DFT results

tetragonal Pb2TiO4 (space group I4/mmm), external pressure of 6 GPa
functional: HSE06
V/N: 13.4 Å³/atom

rhombohedral iron diboride (FeB2) (space group R-3m)
functional: r2SCAN
V/N: 7.5 Å³/atom
measured: FeB2 (P6/mmm): volume 8.12 Å³/atom (diffraction)

Y2Cr2CSi2 (space group C2/m)
functional: PET-OMat-S (machine-learned potential)
V/N: 16.0 Å³/atom

rhombohedral Ta5C3P2 (space group R-3m)
functional: r²SCAN+SOC
V/N: 12.9 Å³/atom

rhombohedral HfCoNiSi3 (space group R3m), +0.5% isotropic strain within the (0001) plane
functional: r2SCAN
V/N: 14.5 Å³/atom

rhombohedral MgHg4S2Se3 (space group R3m), -1.5% isotropic strain within the (0001) plane
functional: SevenNet-0 (machine-learned potential)
V/N: 28.0 Å³/atom

triclinic SrCaPdNiAs4 (space group P1), ε_[100] = +0.5%, uniaxial
functional: MACE-MPA-0 (machine-learned potential)
V/N: 20.7 Å³/atom

triclinic C3H6N10O3 (space group P1), external pressure of 6 GPa
functional: HSE06+D3(BJ)
V/N: 7.8 Å³/atom
measured: C3H6N10O3 (P1) at ambient pressure: volume 9.53 Å³/atom (296 K, diffraction)

hexagonal YbPt5 (space group P6/mmm)
functional: TPSS
V/N: 18.0 Å³/atom

monoclinic TiMo2Si3Ge3 (space group C2)
functional: PBEsol
V/N: 14.2 Å³/atom

orthorhombic LaScO2Se (space group Cmcm)
functional: PBEsol
V/N: 17.5 Å³/atom

monoclinic Rh6NiCu (space group C2/m)
functional: HSE06
V/N: 13.2 Å³/atom

cubic Au6BBi2 (space group Fm-3m)
functional: PBEsol
V/N: 18.7 Å³/atom

tetragonal Ta3Ge (space group I-4), +1.5% isotropic strain within the (001) plane
functional: r2SCAN
V/N: 17.7 Å³/atom

Cu3Au-type TaIr3
functional: r²SCAN+D3(BJ)
V/N: 14.7 Å³/atom
measured: volume 14.70 Å³/atom (diffraction)

tetragonal LaNd2SnO (space group P4/mmm), +2% isotropic strain within the (001) plane
functional: r2SCAN
V/N: 25.8 Å³/atom

trigonal Ba2MnO3 (space group P-3m1), external pressure of 4 GPa
functional: PBEsol
V/N: 16.3 Å³/atom
measured: Ba2MnO3 (Cc) at ambient pressure: volume 17.88 Å³/atom (diffraction)

monoclinic SbAsTe3 (space group P2_1/m)
functional: PBEsol
V/N: 30.8 Å³/atom

rhombohedral Nb4GaC2 (space group R-3m), ε_[11-20] = +2%, uniaxial
functional: PBEsol
V/N: 14.2 Å³/atom

cubic RhGe2 (space group Fm-3m)
functional: PBEsol
V/N: 16.8 Å³/atom

Ni5Cu7 (space group P3m1), -1.2% biaxial strain in the (0001) plane
functional: PET-OMat-S (machine-learned potential)
V/N: 11.1 Å³/atom

cubic DyAgCu4 (space group F-43m)
functional: PET-OMat-S (machine-learned potential)
V/N: 15.1 Å³/atom

orthorhombic TaRh5 (space group Cmmm), -0.5% isotropic strain within the (010) plane
functional: PET-OMat-S (machine-learned potential)
V/N: 14.5 Å³/atom

NbCoCu4 (space group F-43m), -3% biaxial strain in the (001) plane
functional: BEEF-vdW
V/N: 12.4 Å³/atom